Simulation summary

A nanosheet of monoclinic WSSe (space group #8) (1 layer) was studied in r²SCAN+D3(BJ) (remark: doubtful), where its electron affinity equals 3.68 eV.
Within hybrid DFT (HSE06), the In$_{Mo}$ defect in a sheet of molybdenum(IV) sulfide (1 in 12) (remark: doubtful: the step to a band edge, which was taken from another method's bands, may not hold here) is found to have an electron affinity of 5.11 eV.
Within PW91, the (11$\bar{2}$0) surface of rhombohedral Mg$_{2}$AsI (space group #160) (4.5 Å film) is found to have an electron affinity of 3.38 eV.
The Pb$_{In}$ defect in a sheet of ordered In$_{0.5}$Ga$_{0.5}$Se (1 in 8) was studied in HSE06@PBE (remark: doubtful), where its electron affinity equals 4.24 eV.
Within DFT-PBEsol, a nanosheet of ordered W$_{0.5}$Mo$_{0.5}$S$_{2}$ is found to have an electron affinity of 4.01 eV.
The (010) surface of monoclinic Al$_{6}$As$_{2}$PSb$_{3}$ (space group #8) (18.7 Å film) was studied in PW91, where its electron affinity equals 4.27 eV.
Experimentally, BN (cubic, F-43m) has an electron affinity of -0.3 eV. The (11$\bar{2}$0) surface of wurtzite boron nitride (12.7 Å film) was studied in DFT-PBEsol, where its electron affinity equals 2.79 eV.
The (100) surface of orthorhombic Rb$_{4}$PCl (space group #31) (8.0 Å film) was studied in DFT-PBEsol, where its electron affinity equals 1.90 eV.
Within DFT (LDA), the (11$\bar{2}$0) surface of trigonal ordered In$_{0.25}$Ga$_{0.5}$Sc$_{0.25}$N (space group #156) (5.0 Å film) is found to have an electron affinity of 3.97 eV.
A nanosheet of aluminium nitride was studied in DFT-PBEsol, where its electron affinity equals 2.44 eV.
The (110) surface of zinc-blende HfC (space group F-43m) (7.1 Å film) was studied in DFT-PBEsol, where its electron affinity equals 3.06 eV.
Within DFT (LDA), a sheet of Sb2Te2S is found to have an electron affinity of 4.52 eV.
Within optB86b-vdW, a nanosheet of rhombohedral ordered In$_{0.5}$Ga$_{0.5}$S$_{0.5}$Se$_{0.5}$ (space group #160) (1 layer) is found to have an electron affinity of 4.67 eV.
Within DFT-PBE, a sheet of ZrPt2Se2S4 is found to have an electron affinity of 4.75 eV.
In the lab, the (110) surface of ZnS (F-43m) shows an electron affinity of 3.8 eV ((110) face, photoemission ionisation energy minus band gap). The (110) surface of zinc-blende ZnS (13.3 Å film) was studied in DFT (LDA), where its electron affinity equals 3.84 eV.
Within DFT-PBEsol, a nanosheet of Ga$_{6}$TeSe$_{2}$S$_{3}$ (remark: doubtful) is found to have an electron affinity of 4.17 eV.
Within DFT (r2SCAN), the (100) surface of orthorhombic mercury(II) sulfate (space group #31) (6.6 Å film) is found to have an electron affinity of 5.69 eV.
Within DFT (LDA), the (100) surface of tetragonal YAgTe$_{2}$ (space group #113) (13.8 Å film) is found to have an electron affinity of 4.60 eV.
In experiments on TiO2 (rutile, P42/mnm), the electron affinity is 3.9 eV (approximate). Within DFT-PBEsol, the (100) surface of rutile titanium(IV) oxide (space group #136) (6.9 Å film) is found to have an electron affinity of 5.65 eV.
Within PBE+D4, the (11$\bar{2}$0) surface of trigonal In$_{2}$GaAs$_{2}$Sb (space group #156) (6.5 Å film) is found to have an electron affinity of 4.50 eV.
The (11-20) surface of GaAlPSb (space group R3m) (8.3 Å film) was studied in DFT (r2SCAN), where its electron affinity equals 4.06 eV.
Within DFT-PBE, the (11-20) surface of Li2MgSnGe2 (space group R3m) (4.5 Å film) is found to have an electron affinity of 3.53 eV.
Within revPBE, the (11-20) surface of Ga3Al2P5 (space group R3m) (5.8 Å film) is found to have an electron affinity of 4.77 eV.
The (100) surface of tetragonal ordered SrHf$_{0.5}$Zr$_{0.5}$O$_{3}$ (space group #87) (5.7 Å film) was studied in HSE06@PBE, where its electron affinity equals 1.41 eV.